DFT results

At the rVV10 level, Ni<sub>11</sub>Ge<sub>2</sub>Te<sub>4</sub> in P4mm (under 8 GPa) shows a volume of 15 Å³/atom.

According to SCAN, BST 50/50 (BaSrTi<sub>2</sub>O<sub>6</sub>) in Pmm2 ([001] axis strained uniaxially by +0.8%) (remark: doubtful) has a hole mass (harmonic mean over directions) of 1.216 m_e.

At the SCC-DFTB (tight binding) level, C in Fd-3m (+2.4% biaxial strain in the (001) plane) shows a volume of 6 Å³/atom. When unstrained C (Fd-3m) is measured, the volume is 5.67 Å³/atom (diffraction).

At the DFT (PBE) level, Si2N2O in Cmc21 shows an elastic Debye temperature of 838.7 K.